First-principles data

Task: estimate the DFT (PBEsol) result for the (0001) surface of TiW4 (R-3m) (4.6 Å film) (remark: doubtful: it includes the strain energy of another functional's geometry).
Answer: surface energy γ 3.6 J m⁻²

Task: estimate the DFT (PBE) result for a thin (0001)-oriented layer of La3Sc (t ≈ 8 Å, outermost La atoms replaced with Lu).
Answer: workfunction 2.8 eV

Q: What does optB88-vdW give for a (010)-oriented surface of monoclinic ordered Hf0.5Ti0.5O2 (No. 7) (slab thickness = 5.3 Å)?
A: The electron affinity (EA) is 4.5 eV.

Task: estimate the PBEsol+D3(BJ) result for the (11-20) surface of In2PSb (R3m) (4.4 Å film).
Answer: valence band maximum below the vacuum level 5.0 eV

Task: estimate the r2SCAN+D3(BJ) result for MoSTe (R3m).
Answer: length of lattice vector a 3.351 Å, c-axis lattice parameter 19.65 Å, density 6.663 g cm⁻³, average nearest-neighbor distance 2.519 Å and mean interlayer distance 6.549 Å

Q: What does DFT (PBEsol) give for tetragonal Zr2Fe (No. 140)?
A: The enthalpy of formation is -0.2 eV per atom.

Task: estimate the DFT-LDA result for a (100)-oriented surface of tetragonal YSc2InN4 (No. 139) (slab thickness = 7.0 Å).
Answer: valence band maximum below the vacuum level 4.1 eV

Q: What does DFT (r2SCAN) give for a (110)-oriented surface of stishovite (SiO2) (No. 136) (slab thickness = 11.9 Å)?
A: The theoretical direct gap Eg,dir is 4.868 eV.
Experiment gives bulk SiO2 (P42/mnm) an optical gap of 8.75 eV (single crystal, 290 K, optical absorption threshold).

Task: estimate the rVV10 result for a sheet of 2H-MoTe2 (P63/mmc) (2 layers).
Answer: energy of cleavage 0.5 J m⁻²

Task: estimate the DFT (PBEsol) result for Bi_Te in trigonal Sn3Se2Te (No. 164) (site fraction 1/4).
Answer: length of lattice vector a 4.250 Å, c-axis lattice parameter 10.62 Å, mean dopant–neighbour distance over the 6 closest atoms 3.088 Å and ΔV_atom/V_atom -0.198 %

Task: estimate the r2SCAN+SOC result for Al_Si (site 2 of 6) in rhombohedral ordered Sn0.2Ge0.2Si0.6 (No. 160) (site fraction 1/18) (remark: doubtful).
Answer: electronic DOS in a window of about ±0.4 eV centered on the Fermi energy 0.097 states/eV per atom

Q: What does DFT-LDA give for a (010)-oriented surface of monoclinic InGaAl2N4 (No. 8) (slab thickness = 8.1 Å)?
A: The electron affinity (EA) is 4.3 eV.

Q: What does PET-MAD-S 1.6+D3(BJ) (machine-learned potential) give for a (11-20)-oriented surface of rhombohedral ZnGaPS (No. 160) (slab thickness = 3.8 Å)?
A: The surface energy γ is 0.7 J m⁻².

Task: estimate the SCAN result for a freestanding sheet of rhombohedral ordered In0.5Ga0.5S (No. 160) (3-layer).
Answer: theoretical E_gap 1.3 eV

Task: estimate the DFT-LDA result for neutral Vac_Ge (next to 2 Ge and 2 Si) in monoclinic Ge5Si (No. 8) (supercell size: 30 atoms).
Answer: max. atomic spin moment ms 0.002 Bohr magnetons

Task: estimate the vdW-DF-C09 result for the (11-20) surface of MgCdZnO3 (P3m1) (8.4 Å film).
Answer: theoretical direct gap Eg,dir 1.299 eV